First-principles data

When SnVS3Se in P3m1 is calculated with r2SCAN+D3(BJ), the density of states within about 0.2 eV of the Fermi energy is 0.292 states/eV per atom, the spin polarization near the Fermi level is 43.03 % and the maximum spin magnetic moment on a single atom is 1.302 Bohr magnetons.

When In5 Mg3 Pd4 in P$\bar{4}$3m, #215 is calculated with PET-OMat-S (machine-learned potential), the V/N is 22 Å3/atom.

When Ag3 As2 K3 in R$\bar{3}$m, #166 is calculated with PBEsol, the V/N is 27 Å3/atom. As measured, it has a volume of 27.64 Å³/atom (diffraction).

We ran PBEsol on La2 Mg1 Y1 in P4mm, #99 (-0.8% (001) biaxial strain) and found that its frequency of the lowest Γ-point optical mode (negative values denote imaginary frequencies) is 66.93 cm-1.

We ran HISS on B2 Ga1 In1 Sb4 in Amm2, #38 and found that its computed electronic band gap is 0.3 eV.

When InGaP2 in P3m1 (-0.75% uniaxial strain along [1-100]) is calculated with PET-OMAD-S (machine-learned potential), the strain energy is 0.370 meV/atom and the uniaxial stress (tension positive) is -0.688 GPa.

We ran r2SCAN on HfRuCoAl in F-43m and found that its formation energy per atom is -0.7 eV per atom.

When baddeleyite-type HfO$_2$ is calculated with LDA (remark: doubtful: the pseudopotential, basis or grid may have caused an error), the formation energy per atom is -4.0 eV per atom. In experiments on it, the formation enthalpy is -1113 kJ/mol (monoclinic, 298 K).

When Ca1 Mg3 N4 Rh4 in I4/mmm, #139 is calculated with r2SCAN, the formation energy per atom is -0.4 eV per atom.

When La1 S2 Sc1 in R$\bar{3}$m, #166 (constrained to the LaYS$_2$ lattice) is calculated with HSE06, the density of states within about 0.2 eV of the Fermi energy is 0.426 states/eV per atom and the mean Fermi speed is 6.029 10⁵ m/s.

When S7 Se3 Sn3 Ti2 in P3m1, #156 (uniaxial [11$\bar{2}$0] strain of -1.5%) is calculated with HSE06+D3(BJ), the V/N is 21 Å3/atom.

When Pt4 Ru2 Sc5 Zr1 in I4/mmm, #139 is calculated with rev-vdW-DF2 (remark: doubtful: it includes the strain energy of another functional's geometry), the formation energy per atom is -1.0 eV per atom.